MnSr$_{2}$O$_{2}$Cl$_{2}$ (space group I4/mmm) (under uniaxial strain of +0.8% in the [001] direction) was studied in hybrid DFT (HSE06), where its maximum spin magnetic moment on a single atom equals 4.296 μ_B, its total energy per atom referenced to zero strain equals 0.205 meV atom⁻¹ and its σ$_{uniaxial}$ (tensile > 0) equals 0.464 GPa.

K2LiIrCl6 (space group I4/m) (on the lattice of Rb2LiIrCl6) was studied in HSE12s, where its lowest zone-centre optic mode frequency (negative when imaginary) equals -28.02 cm^-1.

Within MACE-MPA-0 (machine-learned potential), In$_{2}$GeI$_{4}$ (space group C2/m) (remark: without LO-TO splitting) is found to have a highest-frequency Γ mode without LO–TO splitting of 132 cm^-1.

Ga$_{2}$AsN (space group Cm) was studied in SOGGA, where its formation enthalpy equals -0.28 eV/atom.

BaSiN$_{2}$ (space group I$\bar{4}$2d) was studied in PET-MAD-S 1.6 (machine-learned potential), where its formation enthalpy equals -1.30 eV/atom.

GaCuMg$_{2}$Se$_{4}$ (space group I$\bar{4}$2m) (under uniaxial strain of +1.6% in the [110] direction) was studied in DFT (r2SCAN), where its lowest zone-centre optic mode frequency (negative when imaginary) equals 67.04 cm^-1, its ε$_{∞}$ (isotropic average) equals 6.142 and its directionally averaged long-wavelength refractive index equals 2.478.

Within MS1, AuTiZr$_{2}$ (space group P4/mmm) is found to have a volume per atom of 19.9 A^3/atom.

InZnScLu (space group I4/mmm) (ε$_{biax}$ = +1.5% in the (110) plane) was studied in hybrid DFT (HSE06), where its computed band gap E$_{g}$ equals 0.00 eV.

MgS$_{2}$ (space group Pnnm) was studied in hybrid DFT (HSE06), where its computed minimum vertical band gap equals 3.157 eV.

Within rVV10, NiO$_{2}$F$_{2}$ (space group P$\bar{1}$) (under uniaxial strain of +2.4% in the [010] direction) is found to have a computed minimum vertical band gap of 0.726 eV.

When NbC (NaCl type, Fm-3m) is measured, the band gap is 0 eV (a metal, no gap). Within DFT-PBEsol, niobium(IV) carbide (space group Cmcm) is found to have a computed band gap E$_{g}$ of 0.00 eV.

Within hybrid DFT (HSE06), PdAgSrSi$_{2}$ (space group I$\bar{4}$m2) is found to have a N(E) within ~0.2 eV of E$_{F}$ of 0.326 states/eV per atom, a G$_{H}$ of 44.76 GPa, an E$_{Hill}$ of 115.2 GPa, a c$_{11}$ of 148.7 GPa, a c$_{12}$ of 37.12 GPa and a c$_{13}$ of 73.92 GPa.

Within hybrid DFT (HSE06), Cs2InAs (space group Amm2) is found to have a D$_{calc}$ of 4.231 g/cm3, an average nearest-neighbor distance of 3.275 angstrom, a lattice parameter a of 4.347 angstrom, a unit-cell edge length b of 5.810 angstrom, a c-axis length of 14.16 angstrom and an average nearest-neighbor distance at the 2-coordinate As site of 2.712 angstrom.

AlTlZnSe$_{3}$Te (space group P1) (ε$_{biax}$ = -0.5% in the (001) plane) was studied in hybrid DFT (HSE06), where its computed minimum vertical band gap equals 1.380 eV, its total energy per atom referenced to zero strain equals 0.258 meV atom⁻¹ and its mean in-plane stress σ$_{∥}$ (positive = tensile) equals -0.297 GPa.

Within PET-OMAD-S+D3(BJ) (machine-learned potential), Ag2HgSnSe4 (space group I-42m) is found to have a formation enthalpy of -0.12 eV/atom.

Within DFT-PBEsol, ordered Sn$_{0.2}$Si$_{0.3}$Ge$_{0.5}$ (space group R3m) ([0001], [1$\bar{1}$00] shear strain component = +2.25%) is found to have a lowest zone-centre optic mode frequency (negative when imaginary) of 35.83 cm^-1.

Within hybrid DFT (HSE06), V$_{2}$Ti$_{2}$N$_{3}$ (space group C2/m) is found to have a N(E) within ~0.2 eV of E$_{F}$ of 0.402 states/eV per atom.

Within DFT (LDA), ordered Zr$_{4}$Al$_{0.5}$In$_{0.5}$ (space group P4/m) is found to have a formation enthalpy of -0.21 eV/atom.

CdPbNa$_{2}$Cl$_{6}$ (space group R3) (under uniaxial strain of +1% in the [1$\bar{1}$00] direction) was studied in DFT (r2SCAN) (remark: without LO-TO splitting), where its highest-frequency Γ mode without LO–TO splitting equals 246 cm^-1.

Within DFT (r2SCAN), Sr2ZrSnO6 (space group C2/m) is found to have an average nearest-neighbor distance at the 6-coordinate Zr site of 2.086 angstrom.

AlCu$_{6}$Mo (space group P4/mmm) was studied in DFT-PBEsol, where its formation enthalpy equals 0.09 eV/atom.

Experiment gives Si0.5Ge0.5 (alloy, amorphous) an optical gap of 1.45 eV (film, hydrogenated a-Si,Ge:H, about 50 at.% Ge, glow discharge, Tauc plot). Within HISS, ordered Si$_{0.5}$Ge$_{0.5}$ (space group R$\bar{3}$m) is found to have a computed band gap E$_{g}$ of 1.19 eV.

ordered In$_{0.8}$Ga$_{0.2}$As (space group Imm2) (ε = -3% along [100], all other strain components zero) was studied in PET-OMAD-S (machine-learned potential), where its lowest zone-centre optic mode frequency (negative when imaginary) equals 41.03 cm^-1.

Within mTASK, PNO2Cl6 (space group C2/m) is found to have a computed band gap E$_{g}$ of 1.80 eV.

Within DFT-PBEsol, Ga$_{2}$MgSiN$_{4}$ (space group Pmm2) is found to have a volume per atom of 11.1 A^3/atom.

When unstrained BaO (Fm-3m) is measured, the highest zone-centre phonon is 146 cm⁻¹ (infrared TO mode). Within hybrid DFT (HSE06), NiAs-type barium monoxide (under uniaxial strain of -2.4% in the [1$\bar{1}$00] direction) (remark: without LO-TO splitting) is found to have a highest-frequency Γ mode without LO–TO splitting of 441 cm^-1.

In$_{2}$Au$_{2}$MgBa (space group P$\bar{3}$m1) was studied in PET-MAD-S 1.6 (machine-learned potential), where its lowest zone-centre optic mode frequency (negative when imaginary) equals 40.98 cm^-1.

Sc$_{3}$Se$_{2}$SF$_{3}$ (space group R32) was studied in DFT-PBEsol, where its bulk modulus equals 114 GPa.

Within DFT (LDA), Ti$_{2}$Te (space group P6$_{3}$/mmc) is found to have a N(E) within ~0.2 eV of E$_{F}$ of 0.692 states/eV per atom.

ordered K$_{0.5}$Na$_{0.5}$ZnP (space group P$\bar{3}$m1) was studied in DFT-PBEsol, where its bulk modulus equals 43 GPa.

Within DFT (r2SCAN), In$_{3}$AlP$_{3}$Bi (space group R3m) is found to have a hole effective mass (harmonic mean over directions) of 0.117 m_e.

Within DFT-PBEsol, Na3CuCl4 (space group I-42m) is found to have a bulk modulus of 23 GPa.